First-principles data

ZnGaInO4 [No. 160], +1.5% (0001) biaxial strain; DFT (PBE); volume: 12 Å³ per atom
In3ScO6 [No. 146], +2% strain applied along the [11-20] axis; DFT-LDA; volume: 12 Å³ per atom
SiTi3Se8 [No. 115], under an applied pressure of 1 GPa; PET-OMat-S (machine-learned potential); volume: 22 Å³ per atom
Hg2GeSe4 [No. 82], +1% (100) biaxial strain; CHGNet 0.3.0+D3(BJ) (machine-learned potential); volume: 27 Å³ per atom [lab value: unstrained Hg2GeSe4 (I-4): volume 25.87 Å³/atom (150 K, diffraction)]
CrFeSiGe [No. 4], +0.5% (100) biaxial strain; DFT (PBEsol); volume: 12 Å³ per atom
hexagonal BaTiO3 [P63/mmc], -1% biaxial strain in the (0001) plane; MACE-MPA-0 (machine-learned potential); volume: 13 Å³ per atom [lab value: unstrained BaTiO3 (P63/mmc): volume 13.21 Å³/atom (296 K, diffraction)]
InSe [P63/mmc]; r2SCAN meta-GGA; volume: 25 Å³ per atom
B4N3P [No. 8], -0.75% (001) biaxial strain; PET-OMat-S (machine-learned potential); volume: 7 Å³ per atom
Lu2Ge2O5 [P-3m1], at 3 GPa; DFT (PBEsol); volume: 13 Å³ per atom
AlBSb2 [No. 160]; DFT (PBEsol); volume: 23 Å³ per atom
MgNb2O6 [P21/c]; DFT (PBEsol); volume: 11 Å³ per atom [lab value: MgNb2O6 (Pbcn): volume 11.31 Å³/atom (diffraction)]
NaCl-type YS; DFT (PBE); volume: 21 Å³ per atom [lab value: volume 20.65 Å³/atom (diffraction)]